When the Li-Ir-Sn compound Li2IrSn in F-43m is calculated with r²SCAN, the heat of formation is -0.44 eV per atom.

We ran PBEsol on As2Ge4Rh4S7 in Cmc2_1 and found that its heat of formation is -0.59 eV per atom.

When Nb6SiTe in Pm-3 is calculated with r²SCAN, the heat of formation is -0.34 eV per atom.

We ran r²SCAN on Ir2LaNSi2 in I4/mmm and found that its heat of formation is -1.26 eV per atom.

When full-Heusler Co2SiTi (spin polarisation off) is calculated with r²SCAN, the heat of formation is -0.52 eV per atom. Experimentally, Co2SiTi (Fm-3m) has a formation enthalpy of -245 kJ/mol (give or take 0.018, at 298 K, by direct synthesis calorimetry).

When the Pt-Cd-In compound PtCdIn in P4/nmm is calculated with PBE, the heat of formation is -0.37 eV per atom.

When Chevrel-phase YMo6S8 in R-3 is calculated with r²SCAN, the heat of formation is -1.06 eV per atom.

We ran r²SCAN on the lead selenide PbSe2 in I4/mcm and found that its heat of formation is -0.41 eV per atom.

We ran PBE on the calcium platinum silicide CaPt4Si4 in I422 and found that its heat of formation is -0.68 eV per atom.

When the Y-Cd compound YCd2 in P6/mmm is calculated with r²SCAN, the heat of formation is -0.38 eV per atom.

We ran r²SCAN on SrMg2Se3 in Cmc21 and found that its heat of formation is -1.68 eV per atom.

We ran r²SCAN on the Zr-Rh-Cu compound Zr4RhCu in I422 and found that its heat of formation is -0.36 eV per atom.